Calculated properties

* CsCl-type RuAl: optB86b-vdW formation energy -0.62 eV per atom; vs experiment: formation enthalpy -120 kJ/mol
* LiF (space group Fm-3m): PBEsol computed smallest direct gap 9.090 eV; vs experiment: band gap 13.6 eV (direct)
* hexagonal HfZrN2 (space group No. 187): LDA computed band gap 0.00 eV
* rhombohedral GeS (space group No. 160): r²SCAN (remark: doubtful: it relaxed to a cell whose proportions differ from the given one's by over 8%) volume 21.3 Å³ per atom; vs experiment: GeS (Pnma): volume 20.48 Å³/atom (diffraction)
* galena (PbS) (space group Fm-3m): LDA Poisson's ratio (Hill average) 0.275, longitudinal speed of sound in a polycrystal 3.734 km/s, transverse speed of sound in a polycrystal 2.079 km/s, elastic Debye temperature 235.9 K; vs experiment: Poisson's ratio 0.28 (300 K, ultrasonic pulse-echo), longitudinal speed of sound 3.77 km/s (galena, mean value for mineral), transverse speed of sound 1900 m/s (300 K, ultrasonic pulse-echo), Debye temperature 228 K
* tetragonal AgAuI2 (space group No. 140): r²SCAN formation energy 0.06 eV per atom
* CaMgGe (space group F-43m): PBEsol density 3.009 g/cm³, mean distance to the nearest neighbour 2.906 Å, mean distance from Mg to its 4 nearest neighbours 2.906 Å, mean distance from Ca to its 4 nearest neighbours 2.906 Å
* tetragonal NbHfCN (space group No. 123): r²SCAN elastic constant C13 129.8 GPa, elastic constant C33 564.9 GPa, elastic constant C44 151.5 GPa, Drude plasma energy (mean over directions) 7.473 eV, Drude plasma energy (in the basal plane) 7.550 eV, Drude plasma energy (along c) 7.315 eV